With PBE+D3(BJ), we obtain for rhombohedral In<sub>2</sub>TeSe in R3m, no. 160 (biaxially strained by -1.5% in the (0001) plane) a volume of 31.5 Å³/atom.

Calculations on tetragonal Ba<sub>3</sub>O<sub>2</sub>Se in I4/mmm, no. 139 with MACE-MPA-0 (machine-learned potential) yield a volume of 28.1 Å³/atom.

With PET-OMat-S (machine-learned potential), we obtain for trigonal Ag<sub>2</sub>AuSb in P3m1, no. 156 a volume of 20.3 Å³/atom.

Calculations on trigonal W<sub>3</sub>Ti<sub>2</sub>HfN<sub>6</sub> in P3m1, no. 156 (biaxially strained by -1% in the (0001) plane) with PET-OMAD-S (machine-learned potential) yield a volume of 9.9 Å³/atom.

Calculations on rhombohedral ZrLi<sub>2</sub>TeO<sub>6</sub> in R3, no. 146 with DFT-PBE yield a volume of 11.0 Å³/atom. Measurements on it find a volume of 10.69 Å³/atom (diffraction).

Calculations on tetragonal Al<sub>6</sub>NbTa in P4/mmm, no. 123 (biaxially strained by +0.5% in the (001) plane) with DFT-PBEsol yield a volume of 15.7 Å³/atom.

Calculations on trigonal SbBN<sub>2</sub> in P-3m1, no. 164 with rev-vdW-DF2 yield a volume of 14.0 Å³/atom.

With DFT-PBEsol, we obtain for cubic SnAuLi<sub>2</sub> in F-43m, no. 216 (biaxially strained by -2.4% in the (111) plane) a volume of 16.1 Å³/atom. Experimentally, unstrained SnAuLi2 (F-43m) has a volume of 16.68 Å³/atom (diffraction).